First-principles data

Compound, Space group, Case, Functional, Remark, Result, experiment
chalcopyrite ZnSnP2, I-42d, -, PBE+D3, -, computed minimum vertical band gap 0.885 eV, band gap 1.45 eV (chalcopyrite)
ordered InSe0.5S0.5, R3m, "isolated sheet, 3L", r²SCAN+D4, -, cleaving energy 0.21 J/m^2, -
ordered LiGa0.5Al0.5O2 (010) surface, C2/m, 5.7 Å thick film, DFT-PBE, doubtful: it includes the strain energy of another functional's geometry, surface formation energy 1.58 J/m^2, -
Sn3Ag2CdSc3, Amm2, -, DFT-PBE, -, atomic volume 22.5 Å^3/atom, -
alpha-GaLiO2 (11-20) surface, -, 4.3 Å thick film, DFT-PBE, -, computed bandgap energy 2.09 eV, "bulk GaLiO2 (Pna21): band gap 5.6 eV (powder, optical band gap)"
rutile TiO2 (001) surface, -, 7.3 Å thick film, DFT (LDA), -, surface formation energy 2.06 J/m^2, "TiO2 (rutile, P42/mnm): mean surface energy 2.2 J/m² (anhydrous surface)"
CrAgSeTe (11-20) surface, R3m, 7.5 Å thick film, DFT (LDA), -, surface formation energy 0.59 J/m^2, -
ordered Mg0.125Cd0.375Zn0.5O, Cm, -, DFT-PBEsol, -, lattice parameter a 11.85 Å; lattice parameter b 6.705 Å; c lattice constant 5.329 Å; β (conventional cell) 90.46 degrees, -